First-principles data

According to r2SCAN meta-GGA, nichromite (NiCr₂O₄) has a lattice constant a of 8.294 Å, a density of 5.277 g/cm³, a mean distance to the nearest neighbour of 1.964 Å, a shortest distance from Ni to its first shell of neighbours of 1.955 Å and a longest distance from Ni to its first shell of neighbours of 1.955 Å. When it is measured, a = 8.3 Å (spinel) and the density is 5.27 g/cm³ (spinel).
At the DFT (PBEsol) level, orthorhombic MgZn₂O₃ (Cmc2₁, No. 36) (-3% axial strain in the [010] direction) shows a lattice constant a of 3.306 Å, a lattice constant b of 16.32 Å, a lattice constant c of 5.226 Å, a density of 4.782 g/cm³, a mean distance to the nearest neighbour of 1.965 Å and a shortest distance from Zn to its first shell of neighbours of 1.964 Å.
At the DFT (PBEsol) level, monoclinic Pd₂Ag₇Cu₃Sn₄ (Pm, No. 6) shows a lattice constant a of 5.756 Å, a lattice constant b of 4.595 Å, a lattice constant c of 10.10 Å, a density of 10.16 g/cm³, a mean distance to the nearest neighbour of 2.767 Å and a β of the conventional cell of 90.29 °.
According to DFT (PBEsol), tetragonal Sn₂HfTiO₆ (I4mm, No. 107) (at 4 gigapascals) has a lattice constant a of 5.567 Å, a lattice constant c of 8.249 Å, a density of 7.273 g/cm³, a mean distance to the nearest neighbour of 2.007 Å, a shortest distance from O to its first shell of neighbours of 1.798 Å and a longest distance from O to its first shell of neighbours of 2.058 Å.
According to PBE+D3(BJ), Sn4S3Se2Te3 (Pm) has a lattice constant a of 6.650 Å, a lattice constant b of 3.860 Å, a lattice constant c of 12.41 Å, a density of 5.793 g/cm³, a mean distance to the nearest neighbour of 2.735 Å and a β of the conventional cell of 90.29 °.
According to DFT (PBEsol), orthorhombic HfTaNbN₃ (Imm2, No. 44) (at 4 gigapascals) has a lattice constant a of 3.094 Å, a lattice constant b of 4.381 Å, a lattice constant c of 9.445 Å, a density of 12.82 g/cm³, a mean distance to the nearest neighbour of 2.175 Å and a shortest distance from Hf to its first shell of neighbours of 2.161 Å.
At the DFT (PBE) level, monoclinic MnFeGa₂F₁₀ (C2/m, No. 12) shows a lattice constant a of 10.07 Å, a lattice constant b of 3.787 Å, a lattice constant c of 10.07 Å, a density of 3.873 g/cm³, a mean distance to the nearest neighbour of 1.915 Å and a β of the conventional cell of 100.6 °.
At the DFT (PBEsol) level, orthorhombic Ti₂N₂O (Cmc2₁, No. 36) shows a lattice constant a of 10.02 Å, a lattice constant b of 5.978 Å, a lattice constant c of 5.423 Å, a density of 2.858 g/cm³ and a mean distance to the nearest neighbour of 1.842 Å.
At the PBE+U level, orthorhombic TmEu₂ReC₇ (Cmcm, No. 63) shows a lattice constant a of 3.788 Å, a lattice constant b of 17.89 Å and a lattice constant c of 8.108 Å.
According to DFT (PBE), tetragonal RbNaHI (P4mm, No. 99) (-1% axial strain in the [001] direction) has a lattice constant a of 4.349 Å, a lattice constant c of 7.382 Å, a density of 2.811 g/cm³, a mean distance to the nearest neighbour of 2.682 Å, a shortest distance from H to its first shell of neighbours of 2.191 Å and a longest distance from H to its first shell of neighbours of 2.191 Å.
At the DFT (PBE) level, tetragonal Ga₂NAs (P4̄m2, No. 115) shows a lattice constant a of 3.647 Å, a lattice constant c of 5.152 Å, a density of 5.535 g/cm³, a mean distance to the nearest neighbour of 2.166 Å, a shortest distance from Ga to its first shell of neighbours of 2.090 Å and a longest distance from Ga to its first shell of neighbours of 2.090 Å.
According to DFT (PBE), tetragonal ScNbO₄ (P4̄m2, No. 115) (at 5 gigapascals) has a lattice constant a of 3.488 Å, a lattice constant c of 5.170 Å, a density of 5.329 g/cm³, a mean distance to the nearest neighbour of 2.007 Å, a shortest distance from Sc to its first shell of neighbours of 2.043 Å and a longest distance from Sc to its first shell of neighbours of 2.043 Å.
At the DFT (PBE) level, trigonal TaW₂Mo₂C₅ (P3m1, No. 156) shows a lattice constant a of 2.941 Å, a lattice constant c of 14.25 Å, a density of 12.46 g/cm³, a mean distance to the nearest neighbour of 2.201 Å, a shortest distance from C to its first shell of neighbours of 2.178 Å and a longest distance from C to its first shell of neighbours of 2.271 Å.
According to DFT (PBEsol), L12 TaRh₃ has a lattice constant a of 3.846 Å, a density of 14.29 g/cm³ and a mean distance to the nearest neighbour of 2.720 Å. In experiments on it, a = 3.86 Å (L1_2).
According to DFT (PBEsol), hexagonal InGaO₃ (P6₃/mmc, No. 194) (-2% isotropic strain within the (0001) plane) has a lattice constant a of 3.262 Å, a lattice constant c of 12.29 Å, a density of 6.818 g/cm³, a mean distance to the nearest neighbour of 1.981 Å, a shortest distance from In to its first shell of neighbours of 2.176 Å and a longest distance from In to its first shell of neighbours of 2.176 Å. In the lab, unstrained InGaO3 (P63/mmc) shows a = 3.31, c = 12.039 Å (database record of J. Inorg. Nucl. Chem. 30).
According to DFT (PBEsol), tetragonal CuMnSb (I4̄m2, No. 119) has a lattice constant a of 4.243 Å, a lattice constant c of 5.939 Å, a density of 7.462 g/cm³, a mean distance to the nearest neighbour of 2.589 Å, a shortest distance from Sb to its first shell of neighbours of 2.589 Å and a longest distance from Sb to its first shell of neighbours of 2.589 Å.